First-principles data

Compound & Symmetry & System & Method & Remark & Result & measured \\
\hline
wurtzite AlSb & P63mc & - & GGA-PBE & - & stiffness matrix element C33 104.5 GPa; stiffness matrix element C44 22.95 GPa & - \\
Hf1 O4 Si1 & Cmmm, No. 65 & - & GGA-PBEsol & - & mean atomic volume 10.1 Å³ per atom & Hf1 O4 Si1 (I41/amd): volume = 10.73 Å³/atom (diffraction) \\
ordered Ge$_{1.5}$Si$_{1.5}$N$_{4}$ & C2, No. 5 & +1.5% biaxial strain parallel to (010) & MACE-MPA-0 (machine-learned potential) & - & mean atomic volume 10.9 Å³ per atom & - \\
Fe1 Nb1 O6 Pb2 & Fm$\bar{3}$m, No. 225 & pressurized to 5 GPa & GGA-PBE & doubtful: so small a gap may close between the k-points & calculated band-gap energy 0.04 eV & PbFe0.5Nb0.5O3 (perovskite, Cm) at ambient pressure: band gap = 2.55 eV (powder, UV-Vis spectroscopy) \\
SnSi5C6 & P3m1 & -3% uniaxial strain along [11-20] & GFN1-xTB (tight binding) & doubtful & electron effective mass 0.82 m_0 & - \\
ordered Si$_{0.5}$Ge$_{0.5}$ & P$\bar{6}$m2, No. 187 & -1.5% equibiaxial strain in (10$\bar{1}$0), other strain components zero & HSE06@PBE & - & calculated lowest direct band-gap energy E$_{dir}$ 1.025 eV & - \\
Na2 Nb1 O6 Ta1 & R3, No. 146 & - & GGA-PBE & - & mean atomic volume 12.3 Å³ per atom & - \\
ordered In$_{0.5}$Ga$_{0.5}$S & - & two-dimensional (2D) nanosheet, lattice fixed to that of InGaSe$_{2}$ & r²SCAN & - & calculated lowest direct band-gap energy E$_{dir}$ 1.626 eV & - \\
rock-salt NaI & - & +0.5% biaxial strain parallel to (111) & GGA-PBE & - & mean atomic volume 35.6 Å³ per atom & unstrained NaI (Fm-3m): volume = 33.90 Å³/atom (diffraction) \\
Sn2TaSe3Te3 & P3m1 & - & r²SCAN+rVV10 & doubtful: it includes the strain energy of another functional's geometry & formation energy from the elements -0.33 eV/atom & - \\
HfTiC2 & P4/mmm & - & optB88-vdW & - & stiffness matrix element C33 510.1 GPa; stiffness matrix element C44 168.6 GPa; Hill-averaged Poisson ratio 0.199; longitudinal sound velocity v$_{l}$ (polycrystalline) 7.264 km/s; transverse acoustic velocity v$_{T}$ in polycrystalline form 4.451 km/s; Debye temperature from elastic wave velocities 649.0 K & - \\
Cd1 Cu2 & I4/mmm, No. 139 & - & GGA-PBE & - & mean atomic volume 14.8 Å³ per atom & - \\
Ba3PbHf2O9 & P4/mmm & - & MACE-MPA-0 (machine-learned potential) & - & G$_{VRH}$ 78.57 GPa; E$_{Hill}$ 197.2 GPa; stiffness matrix element C11 256.9 GPa; stiffness matrix element C12 76.68 GPa; stiffness matrix element C13 74.12 GPa; stiffness matrix element C33 243.1 GPa & - \\
Nb1 Se3 Te1 W1 & P3m1, No. 156 & -3% biaxial strain parallel to (0001) & r²SCAN+rVV10 & - & electronic DOS in a window of about ±0.2 eV centered on the Fermi energy 0.792 states/eV per atom; energy relative to the unstrained structure 26.23 meV/atom; ⟨σ$_{∥}$⟩ (tension positive) -5.755 GPa & - \\
ordered MoS$_{0.5}$Se$_{1.5}$ & P3m1, No. 156 & - & vdW-DF & - & mean atomic volume 22.3 Å³ per atom & - \\
Co3 Ni3 Pt2 & Pm, No. 6 & - & EAM (force field) & - & incompressibility 181 GPa & - \\
Sb2SeTe2 & - & sheet, +0.5% biaxial strain in its plane & GGA-PBEsol & doubtful & E$_{vac}$ − E$_{VBM}$ 5.49 eV & - \\
Cr3GeO8 & Pmmm & on the lattice of Cr3SiO8 & GGA-PBE & - & electronic DOS in a window of about ±0.4 eV centered on the Fermi energy 0.306 states/eV per atom; spin polarisation of the electronic states near the Fermi level 99.04 %; largest local magnetic moment (spin contribution) 1.737 μ_B & - \\
Ag1 Al2 Ti1 & P3m1, No. 156 & lattice fixed to that of TiNiAl$_{2}$ & GGA-PBE & - & mean nearest-neighbour (NN) spacing 2.648 Å; mean bond length between the Ag site and its 12 nearest neighbours 2.774 Å & - \\
Cd2 Mg1 & C2/m, No. 12 & - & GGA-PBEsol & - & mean atomic volume 20.6 Å³ per atom & - \\
InAlO3 & R3c & - & HSE & - & calculated lowest direct band-gap energy E$_{dir}$ 4.084 eV & - \\
ordered Ge$_{0.5}$Si$_{0.5}$O$_{2}$ & C2, No. 5 & uniaxial strain ε = +3% along [001] & r²SCAN & - & distance from silicon to the furthest atom in its first coordination sphere 1.624 Å; average strain perpendicular to the loading direction -1.119 % & - \\
ordered Hf$_{0.5}$Ti$_{0.5}$S$_{2}$ & P$\bar{3}$m1, No. 164 & uniaxial [0001] strain of +2.4%, laterally clamped & PET-MAD-S 1.6+D3(BJ) (machine-learned potential) & - & lowest zone-centre optic mode frequency (negative when imaginary) 32.31 1/cm & - \\
As2 In4 P1 Sb1 & P3m1, No. 156 & - & GGA-PBEsol & - & formation energy from the elements -0.13 eV/atom & - \\
Zr2CSn MAX phase & P63/mmc & +0.8% uniaxial strain along [11-20] & r²SCAN & - & unit-cell parameter c 14.60 Å; mass per unit volume 7.157 g/cm3; mean nearest-neighbour (NN) spacing 2.509 Å; minimum distance from Zr to its nearest neighbors 2.311 Å; distance from zirconium to the furthest atom in its first coordination sphere 2.322 Å; average strain perpendicular to the loading direction -0.193 % & unstrained Zr2CSn (211 MAX phase, P63/mmc): a = 3.358, c = 14.57 Å, density = 7.16 g/cm³ (theoretical density from lattice parameters) \\
Bi1 Sb1 Te3 & - & two-dimensional (2D) nanosheet & LDA & without LO-TO splitting & maximum zone-center phonon frequency (no LO-TO splitting) 176 1/cm & - \\
Al1 As1 In3 Sb3 & Pm, No. 6 & uniaxial strain ε = +2.4% along [010] & GGA-PBE & - & distance from arsenic to the furthest atom in its first coordination sphere 2.736 Å; average strain perpendicular to the loading direction -0.698 % & - \\
Al3 Co1 Cu2 & P4mm, No. 99 & pressurized to 1.5 GPa & GGA-PBE & - & lattice parameter a 2.760 Å; unit-cell parameter c 10.55 Å; mass per unit volume 5.517 g/cm3; mean nearest-neighbour (NN) spacing 2.530 Å & - \\
GeZnTe2 & I4/mcm & - & GGA-PBEsol & - & formation energy from the elements 0.12 eV/atom & - \\
Bi2 In1 O6 Sc1 & R3, No. 146 & applied [0001]–[11$\bar{2}$0] shear of +4.5% & LDA & doubtful & electron effective mass 0.78 m_0 & - \\
HfTi3Si8 & Amm2 & -2% biaxial strain in the (100) plane & GGA-PBE & - & mean atomic volume 14.5 Å³ per atom & - \\
VCoSi & F-43m & +1% uniaxial strain along [001] & GGA-PBE & - & lowest zone-centre optic mode frequency (negative when imaginary) 288.2 1/cm & - \\